Calculated properties

TaNbO5 (Pmc21), -1.2% biaxial strain in the (010) plane / PBEsol / calculated minimum direct band gap: 2.741 eV
Ge4 S1 Se2 Te1 (#6), uniaxial [100] strain of +3.6%, laterally clamped / PBE0@PBE (remark: doubtful: the k-points may have missed a band edge, or a crossing of bands) / calculated minimum direct band gap: 1.917 eV
Bi2 S2 Te1 (#109) / PBE0@PBE / calculated minimum direct band gap: 2.672 eV
GaAlSb2 (gallium aluminum antimonide) (#8), shear strain of +4.5% between the [100] and [010] directions / HSE06@PBE / calculated minimum direct band gap: 0.948 eV
GeSi3O8 (P2/m), -1.2% uniaxial strain along [100] / PBE0 / calculated minimum direct band gap: 6.232 eV
Al1 Cu1 Se4 Si1 (#82), +1.5% biaxial strain parallel to (001) / B3LYP / calculated minimum direct band gap: 3.067 eV
ZnHgS2 (P-4m2) / HSE06@PBE / calculated minimum direct band gap: 1.582 eV
α-CsSnBr3 / r²SCAN / calculated minimum direct band gap: 0.636 eV
BaSrTi2O6 (barium strontium titanium oxide) (#123) / HSE06 / calculated minimum direct band gap: 3.367 eV [experiment: BaSrTi2O6 (alloy, Pm-3m): smallest direct gap 3.96 eV (film, optical transmittance)]
beta-quartz GeO2 (#180) / HSE06 / calculated minimum direct band gap: 5.225 eV [experiment: GeO2 (rutile, P42/mnm): optical gap 5.35 eV (direct-allowed transition)]
Ge2 Hf1 O8 Zr1 (#82) / HSE06@PBE / calculated minimum direct band gap: 6.033 eV
NaLiTa2O6 (sodium lithium tantalum oxide) (#146) / AM05 / calculated minimum direct band gap: 4.606 eV
wurtzite AlN / HSE06@PBE / calculated minimum direct band gap: 5.547 eV [experiment: band gap 6.2 eV (wurtzite, 300 K, direct)]
Sc3AlN4 (P-43m), +1.5% uniaxial strain along [110] / B3LYP / calculated minimum direct band gap: 4.074 eV
TlGaTi2S6 (Pmm2) / HSE03 / calculated minimum direct band gap: 1.159 eV
Al1 B3 N4 (#25), under 1.5 GPa pressure / HSE06@PBE / calculated minimum direct band gap: 4.210 eV
PbMgSe2 (lead magnesium selenide) (#156) / HSE06@PBE / calculated minimum direct band gap: 2.173 eV
NaTaO3 (P4/mbm), at 8 GPa / HSE06@PBE / calculated minimum direct band gap: 4.670 eV [experiment: NaTaO3 (Pnma) at ambient pressure: optical gap 4.0 eV (at room temperature, from the onset of optical absorption)]
Hf2ZrTiO8 (hafnium zirconium titanium oxide) (#111) / HSE03 / calculated minimum direct band gap: 4.947 eV
Mo2SSe3 (P-3m1) / PBE+D3(BJ) / calculated minimum direct band gap: 1.439 eV
HfZrSe4, sheet, +1.6% biaxial strain in its plane / HSE06@PBE / calculated minimum direct band gap: 1.491 eV
In3Ga2Al3P8 (indium gallium aluminum phosphide) (#8), biaxially strained by +1.5% in the (001) plane, cell otherwise fixed / PBE0@PBE / calculated minimum direct band gap: 2.735 eV
phase III KNO3, under uniaxial strain of +3% in the [1-100] direction / GW (G₀W₀@LDA) / calculated minimum direct band gap: 7.185 eV
LiAsSe2 (Cc) / HSE06@PBE / calculated minimum direct band gap: 1.202 eV [experiment: band gap 1.11 eV (powder)]